First-principles data

Sc5Co2Ir (I4/mcm); DFT-r2SCAN; largest atomic moment: 0.81 μB; magnetisation: 0.00 T; size of the spin polarisation at Fermi level: 0.00 %; lead of parallel spins over the best other order: -4 meV per magnetic atom
FeO (C2/c, No. 15); r2SCAN+U+rVV10; largest atomic moment: 3.39 μB; magnetisation: 0.00 T; lead of parallel spins over the best other order: -52 meV per magnetic atom; vs expt.: FeO (Fm-3m): ordered moment 4.03 μB (for Fe, for the composition Fe₀.₉₉O, at 8 K, by neutron diffraction, on a powder)
Fe3Hf (P3m1, No. 156); DFT-r2SCAN; largest atomic moment: 3.13 μB; magnetisation: 1.33 T; size of the spin polarisation at Fermi level: 2 %; lead of parallel spins over the best other order: 66 meV per magnetic atom
Ti4CoN2 (C2/m); r2SCAN+rVV10 (remark: the magnetic order is undecided); largest atomic moment: 0.83 μB; magnetisation: 0.00 T; size of the spin polarisation at Fermi level: 0.00 %; lead of parallel spins over the best other order: -6 meV per magnetic atom
RhAl8Ca3O16 (Cm, No. 8); PBE0 (remark: the magnetic order is undecided); largest atomic moment: 2.23 μB; magnetisation: 0.12 T; lead of parallel spins over the best other order: 0.0 meV per magnetic atom
IrMnSi (Pnma, No. 62); DFT-r2SCAN; largest atomic moment: 3.86 μB; magnetisation: 0.00 T; size of the spin polarisation at Fermi level: 0.00 %; lead of parallel spins over the best other order: -25 meV per magnetic atom; vs expt.: ordered moment 3.8 μB (for Mn, non-collinear cycloidal magnetic structure, neutron scattering)
Bi2MnEr6 (P-62m, No. 189); r2SCAN+rVV10 (remark: 4f moments left out); largest atomic moment: 3.61 μB; magnetisation: 0.05 T; size of the spin polarisation at Fermi level: 17 %; lead of parallel spins over the best other order: 59 meV per magnetic atom
Ba3Tc2O8 (R-3m); DFT-r2SCAN; largest atomic moment: 0.87 μB; magnetisation: 0.00 T; lead of parallel spins over the best other order: -6 meV per magnetic atom
Co5HgSr12Si12O42 (P1, No. 1); r2SCANh (remark: the magnetic order is undecided); largest atomic moment: 2.50 μB; magnetisation: 0.03 T; lead of parallel spins over the best other order: -4 meV per magnetic atom
W7Sr24AsO48 (P-1, No. 2); r2SCANh (remark: the magnetic order is undecided); largest atomic moment: 0.24 μB; magnetisation: 0.01 T
Mn24ClF47 (P1, No. 1); r2SCAN+U; largest atomic moment: 4.27 μB; magnetisation: 0.00 T; lead of parallel spins over the best other order: -18 meV per magnetic atom
CrTaO4 (I41md); DFT-HSE06 (remark: the magnetic order is undecided); largest atomic moment: 2.46 μB; magnetisation: 0.00 T; lead of parallel spins over the best other order: -1 meV per magnetic atom